According to GGA-PBEsol, Sc5InN6 (P-3m1) has an a-axis lattice constant of 3.192 Å and a unit-cell edge length c of 15.53 Å.
According to GGA-PBEsol, tetragonal N4 Nb1 Ti3(110) (P4/mmm, no. 123) (6.5 Å film) has a density of states within about 0.2 eV of the Fermi energy of 0.429 states/eV per atom.
According to GGA-PBE, rhombohedral B1 In1 P2(11-20) (R3m, no. 160) (7.4 Å film) has an electron affinity χ of 4.40 eV.
At the LAK level, tetragonal O4 Sc1 Ta1(100) (I-4m2, no. 119) (3.9 Å film) shows an IP of 7.69 eV.
At the PBE0@PBE level, trigonal Al5 Ga1 N6(10-10) (P31m, no. 157) (9.4 Å film) shows an IP of 7.14 eV.
At the RPBE level, orthorhombic Co1 Ni1 Si2(010) (Pmn2$_1$, no. 31) (10.3 Å film) shows a workfunction of 4.66 eV.
According to GGA-PBE, trigonal ordered CdS$_{0.5}$Se$_{0.5}$(11-20) (P3m1, no. 156) (6.4 Å film) has a calculated minimum vertical band gap of 1.833 eV.
At the r²SCAN level, an In-for-Zn substitution in rhombohedral ordered Hg$_{0.5}$Zn$_{0.5}$Te (R3m, no. 160) (1 in 7) (remark: doubtful) shows a ΔE$_{sub}$ of 0.61 eV.
At the SevenNet-l3i5 (machine-learned potential) level, CaHfO2F2 (R3m) shows a formation energy of -3.55 eV/atom.
According to GGA-PBE, orthorhombic Cu1 O3 Sr2(100) (Immm, no. 71) (3.6 Å film) has a density of states within about 0.2 eV of the Fermi energy of 0.393 states/eV per atom.
According to r²SCAN, a nanosheet of rhombohedral Br1 Mo1 P1 (R3m, no. 160) (1 layer) (remark: doubtful: it includes the strain energy of another functional's geometry) has a formation energy of -0.23 eV/atom.
At the r²SCAN level, tetragonal Ga2 In1 Sb3(100) (I-4m2, no. 119) (6.6 Å film) shows a surface energy per unit area of 0.54 J m-2.
At the optB88-vdW level, Ge2Si5C5 (Cm) (remark: doubtful: it includes the strain energy of another functional's geometry) shows a formation energy of 0.56 eV/atom.
At the RPBE level, a neutral vacant Cd site (site 1 of 2) in trigonal ordered Cd$_{0.5}$Zn$_{0.5}$Se (P3m1, no. 156) (32-atom cell, from the pure elements) (remark: doubtful: it includes the strain energy of another functional's geometry) shows a formation energy of 1.88 eV.
In experiments on bulk In2O3 (cubic bixbyite, Ia-3), the band gap is 2.7 eV (single crystal, photoemission). According to GGA-PBE, corundum-type In$_2$O$_3$(0001) (R-3c, no. 167) (9.7 Å film) has a calculated minimum vertical band gap of 1.475 eV.
According to GGA-PBEsol, hexagonal close-packed Ti(0001) (13.9 Å film) has a density of states within about 0.2 eV of the Fermi energy of 1.498 states/eV per atom.
At the GGA-PBEsol level, the (11-20) surface of NaSnN (P63mc) (5.0 Å film) shows a surface energy per unit area of 0.87 J m-2.
At the vdW-DF level, a sheet of VSe2 (P-3m1) (1 layer) shows a cleavage energy E$_{cl}$ of 0.28 J m-2.
At the MACE-MPA-0 (machine-learned potential) level, orthorhombic Ni2 Pd3 Pt1 Si3 (Amm2, no. 38) (remark: without LO-TO splitting) shows a top zone-centre optical mode of 378 1/cm.
At the PET-OMat-S (machine-learned potential) level, a neutral vacant W site (site 1 of 2) in Td-WTe$_2$ (24-atom cell, Te-rich) (remark: doubtful: it includes the strain energy of another functional's geometry) shows a formation energy of 1.22 eV.
According to GGA-PBEsol, trigonal Co2 Pd1 (P-3m1, no. 164) (under -1% of biaxial strain in the (0001) plane ({111} on the underlying cubic axes)) has a highest spin magnetic moment among all atomic sites of 1.738 μB.
At the PET-OMAD-S (machine-learned potential) level, orthorhombic Ge1 Sc2 Se2 Te2 (Imm2, no. 44) shows a cell volume per atom of 25.4 Å³ per atom.
According to r²SCAN, rhombohedral ordered PbTe$_{0.5}$S$_{0.5}$(11-20) (R-3m, no. 166) (6.5 Å film) has an average distance from each atom to its closest neighbor of 2.929 Å, a slab thickness between the outermost nuclei of 4.754 Å and a smallest interatomic separation of 2.786 Å.
According to r²SCAN, a neutral Al vacancy (site 4 of 4) in CuAl7 (C2/m) (32-atom cell, Al-rich) has a formation energy of 0.76 eV.